Calculated properties

| compound | symmetry | case | functional | remark | result | experiment |
|---|---|---|---|---|---|---|
| SrPtAs | P6<sub>3</sub>/mmc | -1.2% [1-100] uniaxial strain | PET-OMat-S (machine-learned potential) | without LO-TO splitting | maximum zone-center phonon frequency (no LO-TO splitting) 205 1/cm | - |
| ordered Mg<sub>0.5</sub>Zn<sub>0.5</sub>O | P-4m2 | - | PBE+U | - | calculated direct gap E<sub>g</sub>,dir 2.347 eV | Mg0.5Zn0.5O (alloy, P63mc): band gap = 4.5 eV (film) |
| CO2 | P42/mnm | - | SevenNet-l3i5 (machine-learned potential) | - | ΔH<sub>f</sub> -0.1 eV per atom | - |
| TiZrCN | P4/mmm | - | LDA | without LO-TO splitting | maximum zone-center phonon frequency (no LO-TO splitting) 625 1/cm | - |
| MgGeZnO<sub>3</sub> | P3m1 | - | PBEsol | - | frequency of the lowest Γ-point optical mode (negative values denote imaginary frequencies) -61.20 1/cm | - |
| GaAlPSb | R3m | - | RPBE | - | N(E) within ~0.2 eV of E<sub>F</sub> 0.028 states/eV per atom | - |
| InGa<sub>6</sub>As<sub>7</sub> | R3m | - | PET-MAD-S 1.6+D3(BJ) (machine-learned potential) | without LO-TO splitting | maximum zone-center phonon frequency (no LO-TO splitting) 280 1/cm | - |
| WHfS3Se | P3m1 | - | rev-vdW-DF2 | - | calculated E<sub>gap</sub> 0.0 eV | - |
| LiHV<sub>2</sub>O<sub>6</sub> | R3 | - | PBEsol | doubtful | m<sub>e</sub>* 2.24 m0 | - |
| Nb3WC2 | Cm | - | PBE | doubtful: it includes the strain energy of another functional's geometry | ΔH<sub>f</sub> -0.5 eV per atom | - |
| ordered Sn<sub>0.5</sub>Si<sub>0.5</sub>O<sub>2</sub> | P-42<sub>1</sub>m | - | SevenNet-0 (machine-learned potential) | - | cell volume per atom 10 Å³/atom | - |
| Li<sub>2</sub>NiW<sub>2</sub>O<sub>8</sub> | P-1 | -1.5% biaxial strain parallel to (010), zero out-of-plane strain | PBE | - | net spin moment 0.2 μB/atom | - |